DFT results

| Formula | Symmetry | Case | Functional | Remark | Result | observed |
|---|---|---|---|---|---|---|
| WMoSe2S2 | P-6m2 | neutral S-on-W antisite, 24-atom cell, from the pure elements | rev-vdW-DF2 | - | formation energy 5.2 eV | - |
| ZrSnTe4 | P-3m1, #164 | - | rVV10 | - | DOS within ~0.4 eV of EF 0.461 states/eV per atom | - |
| ordered Sc0.6In0.4N | C2/m, #12 | cobalt dopant on an indium site (Co_{In}), 1 in 6 | DFT (PBEsol) | doubtful: it includes the strain energy of another functional's geometry | energy of substitution 1.0 eV | - |
| SrTiO3 | R3m | neutral O vacancy, 35-atom cell | DFT (PBEsol) | - | average nearest-neighbor outward relaxation at the defect site 0.148 Å; maximum displacement of a host atom from its unrelaxed position 0.289 Å | - |
| ordered FeS0.5Se0.5 | P4mm, #99 | freestanding sheet, 1 layer | DFT (PBE) | doubtful: it includes the strain energy of another functional's geometry | E_f -0.4 eV per atom | - |
| IrCuAl2 | P4/mmm, #123 | - | DFT (PBEsol) | - | E_f -0.6 eV per atom | - |
| Cr | Im-3m | (001) surface, 10.0 Å film | RPBE | doubtful | WF 3.9 eV | Cr (α, bcc, Im-3m): work function 4.5 eV |
| PtNiSi2 | Pmc21 | neutral Ni vacancy, 32-atom cell, from the pure elements | PET-OMat-S (machine-learned potential) | - | formation energy 1.8 eV | - |
| Si3CGe2 | P3m1 | neutral Si vacancy (next to 1 C), 24-atom cell | DFT-LDA | - | DOS within ~0.4 eV of EF 0.241 states/eV per atom | - |
| Al3B2P5 (100) surface | Imm2, #44 | 5.4 Å film | HSE06@PBE | - | CBM depth below vacuum 5.1 eV | - |
| Pt5Rh3 | I4/mmm | neutral O interstitial, 32-atom cell | DFT (r2SCAN) | - | DOS within ~0.4 eV of EF 1.424 states/eV per atom | - |
| ordered In0.6Al0.4P | Imm2, #44 | - | DFT (r2SCAN) | - | calculated width of the largest electronic gap close to EF 1.899 eV; calculated energy gap between occupied and unoccupied states 1.899 eV | In0.6Al0.4P (alloy, P63mc): band gap 2.23 eV (nanostructure, 300 K, photoluminescence) |